First-principles data

At the HSE06+D3 level, cubic CaF₃Rb shows a volume of 17.3 Å³/atom. Experiment gives CaF3Rb (Pm-3m) a volume of 17.56 Å³/atom (diffraction).
According to r2SCAN, 3C-AlN has a volume of 10.4 Å³/atom. Experiment gives AlN (P63mc) a volume of 10.43 Å³/atom (diffraction).
At the optB86b-vdW level, gamma′-Fe₄N (space group Pm3̄m, cubic) shows a volume of 10.6 Å³/atom. Experiment gives Fe4N (P-43m) a volume of 10.89 Å³/atom (diffraction).
According to HSE06+D3, rhombohedral BiI₃ has a volume of 40.2 Å³/atom. Experiment gives it a volume of 42.23 Å³/atom (diffraction).
At the LAK level, YAl2 (space group Fd-3m) shows a volume of 20.5 Å³/atom.
At the PBEsol level, D019 Al₃Y (space group P6₃/mmc, hexagonal) shows a volume of 19.2 Å³/atom.
According to optB86b-vdW, marokite (CaMn₂O₄) has a volume of 10.8 Å³/atom. As measured, it has a volume of 10.64 Å³/atom (2 K, diffraction).
According to optB88-vdW, rhombohedral Co₃Lu (space group R3̄m, rhombohedral) has a volume of 13.9 Å³/atom.